First-principles data

optB86b-vdW gives α-MoSi2 (space group I4/mmm) a cell length a of 3.213 Å and a c lattice constant of 7.864 Å. Experimentally, it has a = 3.19, c = 7.83 Å (C11b). AM05 gives Ag2GeS3 (space group No. 36) a cell length a of 11.742 Å, a b-axis lattice constant of 6.915 Å and a c lattice constant of 6.449 Å. Experimentally, Ag2GeS3 (Cmc21) has a = 11.79, b = 7.075, c = 6.342 Å (powder XRD refinement, on the paper's own axes). r²SCAN0 predicts that cubic perovskite KMnF3 (space group Pm-3m) has a computed minimum direct band gap of 6.49 eV. r²SCAN0 gives B2 HfRu (space group No. 221) a ΔEf of -1.15 eV atom⁻¹. Experimentally, HfRu (Pm-3m) has a formation enthalpy of -184 kJ/mol (by calorimetry). PBE0 gives CsSbSe2 (space group P21/c) (on the r2SCAN+rVV10 structure) a computed energy gap of 2.55 eV. LAK predicts that Al2W3O12 (space group No. 60) has an atomic volume of 15.4 A^3/atom. revTPSS predicts that rutile MgF2 (space group No. 136) has a G_iso of 51.3 GPa, an E (polycrystalline average) of 131 GPa, a Poisson's ratio of a randomly oriented polycrystal of 0.273, a single-crystal elastic constant C11 of 130 GPa, a single-crystal elastic constant C12 of 84.7 GPa and a single-crystal elastic constant C13 of 60.4 GPa. In the lab, MgF2 (P42/mnm) shows a shear modulus of 53.9 GPa, a Young's modulus of 137 GPa, a Poisson's ratio of 0.27 (polycrystal, hot pressed), a C11 of 140.2 GPa (sellaite, single crystal), a C12 of 90.03 GPa (single crystal, 300 K) and a C13 of 61.5 GPa (tetragonal, single crystal, 298 K). HSE06+D3 predicts that half-Heusler DyNiSb (remark: 4f levels left out) has a computed minimum direct band gap of 1.64 eV. r²SCAN, harmonic predicts that Ti3AlC2 (space group P63/mmc) (remark: without LO-TO splitting) has a highest phonon wavenumber at q = 0 (without LO–TO splitting) of 672 1/cm. When it is measured, the highest zone-centre phonon is 663 cm⁻¹ (by Raman scattering). DFT-LDA gives cubanite (CuFe2S3) (remark: it relaxed far from the starting structure) a single-crystal elastic constant C33 of 179 GPa, a single-crystal elastic constant C44 of 39.6 GPa and a single-crystal elastic constant C66 of 40.6 GPa. DFT (PBEsol) predicts that tetragonal KO2 (space group No. 139) has a ΔEf of -0.90 eV atom⁻¹. In experiments on KO2 (I4/mmm), the formation enthalpy is -284.9 kJ/mol (298.15 K, National Bureau of Standards evaluation of measured thermochemical data). DFT (PBE) gives stephanite (Ag5SbS4) an atomic volume of 22.3 A^3/atom. Experimentally, it has a volume of 21.06 Å³/atom (diffraction). BEEF-vdW predicts that CaC2-type LaC2 has a cell length a of 3.970 Å and a c lattice constant of 6.594 Å. Experiment gives it a = 3.934, c = 6.572 Å (CaC2 type, 297 K, neutron diffraction). DFT (PBEsol) gives kyawthuite (BiSbO4) (space group C2/c) a ΔEf of -1.43 eV atom⁻¹. HSE06 hybrid DFT predicts that skutterudite EuOs4Sb12 has an atomic volume of 23.8 A^3/atom. DFT-LDA predicts that cuprostibite (Cu2Sb) has a ΔEf of 0.02 eV atom⁻¹. As measured, Cu2Sb (P4/nmm) has a formation enthalpy of -12 kJ/mol (thermochemical compilation). BEEF-vdW gives crocoite (PbCrO4) a ΔEf of -1.72 eV atom⁻¹. In the lab, it shows a formation enthalpy of -926.8 kJ/mol (298 K, solution calorimetry by Dellien et al.). RPBE predicts that lacunar spinel GaV4Se8 (space group F-43m) has a net magnetic moment μ of 0.38 μB/atom. As measured, GaV4Se8 (rhombohedral lacunar spinel, R3m) has a saturation moment per atom of 0.06462 μB (single crystal, in a saturating field, SQUID magnetometry). revPBE gives Zr2Co (space group No. 140) a μ_spin(Zr) of 0.00 Bohr magnetons and a μ_spin(Co) of 0.00 Bohr magnetons. DFT-LDA gives zircon-type TmPO4 a compression modulus of 178 GPa. Experimentally, it has a bulk modulus of 144 GPa (zircon, 300 K, high-pressure XRD). r2SCAN meta-GGA gives 2H-MoSe2 (space group No. 194) a cell length a of 3.323 Å and a c lattice constant of 13.624 Å. Measurements on it find a = 3.292, c = 12.936 Å (X-ray diffraction). DFT-LDA gives LuNiC2 (space group No. 38) a longitudinal sound speed of 5.98 km/s, a transverse speed of sound of 3.45 km/s and a θD of 510 K. As measured, LuNiC2 (monoclinic CDW superstructure, Cm) has a Debye temperature of 500 K (single crystal, calorimetric, low temperature specific heat). revPBE+D3 predicts that K2CuNbS4 (space group No. 70) has an atomic volume of 24.8 A^3/atom. Measurements on it find a volume of 26.50 Å³/atom (diffraction). r²SCANh predicts that YCd4O(BO3)3 (space group No. 8) has a cell length a of 7.906 Å, a b-axis lattice constant of 15.698 Å, a c lattice constant of 3.483 Å and a β of 100.02 °. DFT-LDA predicts that chalcopyrite CuFeS2 has a longitudinal sound speed of 4.62 km/s, a transverse speed of sound of 2.07 km/s and a θD of 275 K. As measured, CuFeS2 (I-42d) has a longitudinal speed of sound of 4.72 km/s (tetragonal chalcopyrite, ceramic, 300 K, ultrasonic 5 MHz transducer), a transverse speed of sound of 2.536 km/s (tetragonal chalcopyrite, ceramic, 300 K, ultrasonic 5 MHz transducer) and a Debye temperature of 294 K (chalcopyrite). vdW-DF2 predicts that Re2C (space group No. 194) has a cell length a of 2.923 Å and a c lattice constant of 10.080 Å. In experiments on it, a = 2.842, c = 9.858 Å (powder XRD). r²SCAN with its own U and V gives CdI2-type CoI2 (on the r2SCAN+U+rVV10 structure) a μ_spin(Co) of 2.73 Bohr magnetons. B3LYP gives orthorhombic perovskite NaOsO3 an atomic volume of 11.1 A^3/atom. DFT (PBEsol) predicts that D019 LaAl3 has an atomic volume of 21.7 A^3/atom. r2SCAN meta-GGA gives NdTe2 (space group No. 129) a ΔEf of -1.47 eV atom⁻¹. vdW-DF-cx predicts that KPb2Cl5 (space group No. 14) (remark: it relaxed far from the starting structure) has an atomic volume of 26.9 A^3/atom. Measurements on KPb2Cl5 (P21/c) find a volume of 27.44 Å³/atom (diffraction). OFR2 predicts that NbRh3 (space group Pm-3m) has a G_iso of 161 GPa, an E (polycrystalline average) of 405 GPa, a Poisson's ratio of a randomly oriented polycrystal of 0.258, a single-crystal elastic constant C11 of 439 GPa, a single-crystal elastic constant C12 of 199 GPa and a single-crystal elastic constant C13 of 199 GPa.